1. Ca7Rh20B14 (Fmmm): r²SCAN net magnetization 0.00 μB/atom
2. Cs2AgTaSe4 (Fddd): r²SCAN incompressibility 15 GPa
3. Pb$_{5}$Bi$_{2}$S$_{8}$ (P$\bar{3}$m1): r2SCAN+rVV10 formation energy per atom -0.58 eV/atom
4. Sc$_{3}$BiO (Pm$\bar{3}$m): r2SCANh density 6.51 g/cm3, formation energy with respect to competing phases 290 meV per atom
5. SrCu2Al3 (P6/mmm), (0001) surface: r²SCAN r2SCAN molecular adsorption energy of H$_{2}$O -0.70 eV
6. Nb$_{3}$W(PO$_{4}$)$_{6}$ (R3): r2SCAN+rVV10 density 3.55 g/cm3, formation energy with respect to competing phases 2 meV per atom, cohesive energy per atom 6.01 eV/atom
7. FeCo (Fd$\bar{3}$m), (110)-oriented surface: r²SCAN E$_{vac}$ − E$_{F}$ 4.85 eV
8. Bi3AlS6 (Cmc21): r2SCAN+rVV10 density 5.77 g/cm3, formation energy with respect to competing phases 36 meV per atom, cohesive energy per atom 3.60 eV/atom
9. chalcopyrite MgSnP$_{2}$: G0W0 with spin-orbit coupling calculated band gap E$_{g}$ 2.32 eV
10. BiS$_{2}$ (C2/m): HSE06 calculated minimum direct band gap 1.91 eV, calculated band gap with SOC 1.24 eV; vs expt.: optical gap 1.1 eV (at an unstated temperature, by UV-Vis-NIR spectroscopy)
11. NaH8BC4O4 (C2/c): derived from HSE06, and from the study of self-trapping (r2SCAN+rVV10, with the carrier's self-interaction removed), with any spin-orbit correction calculated band gap (including any spin-orbit correction) minus the self-trapped hole level depth 4.76 eV
12. Zr$_{7}$W(P$_{2}$O$_{7}$)$_{8}$ (P$\bar{1}$): PBE0 calculated band gap E$_{g}$ 2.75 eV
13. wolframite-type ScNbO4 (P2/c): an optimally tuned hybrid (PBE-based, with a spin-orbit correction) excess of the minimum direct energy gap over E$_{g}$ as predicted by the optimally tuned hybrid 0.02 eV
14. Ca$_{3}$TiO$_{5}$ (I4/mcm): r2SCAN+rVV10 incompressibility 95 GPa
15. Fe$_{5}$CoAl$_{6}$ (P2/m): r2SCAN, from the Fermi surface mean plasma energy ħω_p 2.27 eV
16. K$_{2}$RuONCl$_{5}$ (Pnma): HSE06 calculated minimum direct band gap 3.32 eV